DFT results

Q: What does SevenNet-0+D3(BJ) (machine-learned potential) give for Cs₂InAlBr₂Cl₄ (space group I4/mmm)?
A: The atomic volume is 32.4 Å³ per atom.

In experiments on HfSiO4 (I41/amd), the volume is 10.73 Å³/atom (diffraction).
Task: estimate the MACE-MPA-0+D3(BJ) (machine-learned potential) result for hafnium silicate (HfSiO₄) (space group Pmn2₁).
Answer: atomic volume 10.1 Å³ per atom

In experiments on HgTe (F-43m), the volume is 33.85 Å³/atom (diffraction).
Task: estimate the DFT (LDA) result for zincblende mercury telluride.
Answer: atomic volume 33.6 Å³ per atom

Task: estimate the PET-OMat-S (machine-learned potential) result for Na₂CdSnS₄ (space group I4̄2m).
Answer: atomic volume 23.2 Å³ per atom

Task: estimate the SevenNet-0 (machine-learned potential) result for ZrTiSi₄ (space group Amm2).
Answer: atomic volume 15.7 Å³ per atom

Q: What does DFT-PBEsol give for spinel zinc indate?
A: The atomic volume is 12.7 Å³ per atom.

Measurements on Ti3O5 (Cmcm) find a volume of 10.77 Å³/atom (diffraction).
Q: What does PET-OMat-S (machine-learned potential) give for alpha-trititanium pentoxide?
A: The atomic volume is 11.8 Å³ per atom.

Q: What does MACE-MPA-0 (machine-learned potential) give for CrTiCN (space group P4/mmm) (remark: not the ground state)?
A: The atomic volume is 8.9 Å³ per atom.